DFT results

| crystal | space group | functional | V/N [A^3/atom] | experimental value |
|---|---|---|---|---|
| B19 IrW | - | r2SCAN | 14.9 | volume 14.78 Å³/atom (diffraction) |
| AlPO4 | I-4 | r2SCAN | 15.3 | volume 12.94 Å³/atom (diffraction) |
| monoclinic Ta<sub>6</sub>O | C2/m | r2SCAN | 16.2 | - |
| orthorhombic CoY<sub>3</sub>O<sub>6</sub> | Cmc2<sub>1</sub> | r2SCAN | 13.2 | - |
| Zn2TeSe | I-42d | r2SCAN | 25.5 | - |
| tetragonal In<sub>2</sub>AsS | P4/mmm | r2SCAN | 22.4 | - |
| tetragonal RuMgLaBaO<sub>6</sub> | I-4 | r2SCAN | 12.7 | - |
| tetragonal ZnZr<sub>2</sub> | I4/mcm | r2SCAN | 20.0 | - |
| monoclinic Co<sub>3</sub>Cd<sub>2</sub>O<sub>8</sub> | C2/m | r2SCAN | 10.8 | - |
| BaSm2PtO5 | P4/mbm | r2SCAN | 14.7 | volume 14.64 Å³/atom (diffraction) |
| Ti2Pd3 | Cmcm | r2SCAN | 15.4 | volume 15.33 Å³/atom (diffraction) |
| cubic Zn<sub>8</sub>Te<sub>7</sub>S | F-43m | HSE06 | 27.8 | - |
| chalcopyrite CuBSe<sub>2</sub> | I-42d | r2SCAN | 16.9 | - |
| Zr5Al2C3 | R-3m | r2SCAN | 16.6 | - |
| orthorhombic Ga<sub>6</sub>Pt<sub>5</sub>Dy<sub>3</sub> | Pmmn | r2SCAN | 17.8 | - |
| Sr-åkermanite (MgSr<sub>2</sub>Si<sub>2</sub>O<sub>7</sub>) | - | r2SCAN | 13.8 | volume 13.81 Å³/atom (293 K, diffraction) |